Simulation summary

| Formula | Space group | System | Method | Remark | Calculated largest energy gap near the Fermi level [eV] | Calculated energy gap between occupied and unoccupied states [eV] | measured |
|---|---|---|---|---|---|---|---|
| Bi4Sb2Te9 | - | sheet | DFT-PBEsol | - | 0.747 | 0.747 | - |
| Bi2SrO6 | P-31m, No. 162 | - | AM05 | - | 1.286 | 1.286 | optical gap 2.0 eV (diffuse reflectance) |
| ZnCd3Se4 | P-43m, No. 215 | As atom occupying a Se lattice site (As_Se), 1-in-16 replacement | PBE+D3(BJ) | - | 0.585 | 0.000 | - |
| BiSb5Se3Te6 | Cm | - | DFT-HSE06 | - | 0.427 | 0.427 | - |
| MoWSe4 | C2/m, No. 12 | - | GFN1-xTB (tight binding) | doubtful: it relaxed to a cell whose proportions differ from the given one's by over 8% | 1.264 | 1.264 | Mo0.5W0.5Se2 (monolayer, P63/mmc): optical gap 1.63 eV (monolayer, 12 K, photoluminescence) |
| NaH | Fm-3m, No. 225 | - | HSE06@PBE | - | 4.856 | 4.856 | - |
| GaInCu2O4 | Pmma, No. 51 | - | DFT-r2SCAN | - | 0.833 | 0.833 | - |
| CuLa3GeSe7 | P6_3, No. 173 | - | DFT-HSE06 | doubtful: the step to a band edge, which was taken from another method's bands, may not hold here | 2.153 | 2.153 | band gap 2.0 eV (hexagonal, approximate value) |